At the linear response in PBEsol level, BaPtAs (P63/mmc) shows an EPC constant λ of 1.01. At the linear response in PBEsol level, Lu4RuOs (P4/mmm) shows an EPC constant λ of 0.13. According to linear response in r2SCAN, MgCuGe (P4/nmm) has an EPC constant λ of 0.28. At the linear response in PBEsol level, NaCaAu2P2 (P-3m1) shows an EPC constant λ of 0.28. At the linear response in r2SCAN level, TiBi2 (Fddd) shows an EPC constant λ of 0.34. At the linear response in PBEsol level, rock-salt SnAs (Fm-3m) shows an EPC constant λ of 0.47. In the lab, SnAs (Fm-3m) shows an electron–phonon coupling constant of 0.62 (by McMillan's formula, from transport and heat capacity measurements). According to linear response in PBEsol, La3Bi (Pm-3m) has an EPC constant λ of 0.93. At the linear response in PBEsol level, WC-type RuB shows an EPC constant λ of 0.22. At the linear response in PBEsol level, La2AsI2 (P-3m1) shows an EPC constant λ of 0.21. At the linear response in PBEsol level, Y3GaN (Pm-3m) shows an EPC constant λ of 0.23. According to linear response in PBEsol, ScB (R-3m) has an EPC constant λ of 0.28. According to linear response in r2SCAN, 1T-CoTe2 has an EPC constant λ of 0.49. At the linear response in PBEsol level, Ni3InSnS2 (R-3m) shows an EPC constant λ of 0.31. According to linear response in PBEsol, Tc6CoGe (P-6m2) has an EPC constant λ of 0.79. At the linear response in PBEsol level, Ac2MgTl (Fm-3m) shows an EPC constant λ of 0.50. At the linear response in PBEsol level, ZrSiS (R-3m) shows an EPC constant λ of 0.41. According to linear response in PBEsol, LaRu2P2 (I4/mmm) has an EPC constant λ of 0.67. At the linear response in PBEsol level, ScAlB4 (P6/mmm) shows an EPC constant λ of 0.28. According to linear response in PBEsol, ScZrCo4Si4 (P4/mmm) has an EPC constant λ of 0.20. At the linear response in PBEsol level, Ra3Ba (Pm-3m) shows an EPC constant λ of 0.31. According to linear response in PBEsol, AgSeS (Pmn21) has an EPC constant λ of 0.57. At the linear response in PBEsol level, BaCuAs (P63/mmc) shows an EPC constant λ of 0.12. At the linear response in PBEsol level, ScMg2Zr2 (I4/mmm) shows an EPC constant λ of 0.48. At the linear response in PBEsol level, Hf6CoBi2 (P-62m) shows an EPC constant λ of 0.45. According to linear response in PBEsol, RhCuZn2 (I4/mmm) has an EPC constant λ of 0.20. At the linear response in PBEsol level, CaCuH3 (Pm-3m) shows an EPC constant λ of 0.18. According to linear response in PBEsol, LaRhP (P63/mmc) has an EPC constant λ of 1.56. As measured, LaRhP (I41md) has an electron–phonon coupling constant of 0.52 (by McMillan's formula, review quoting the group's 2014 measurements). According to linear response in PBEsol, ZrTiAl6 (Fm-3m) has an EPC constant λ of 0.36. At the linear response in PBEsol level, ZrWRe (Imma) shows an EPC constant λ of 0.47. At the linear response in PBEsol level, Ba2PtGa (Amm2) shows an EPC constant λ of 0.85. At the linear response in r2SCAN level, LiMgPdSi (F-43m) shows an EPC constant λ of 0.44. According to linear response in PBEsol, BiPtS (P213) has an EPC constant λ of 0.58.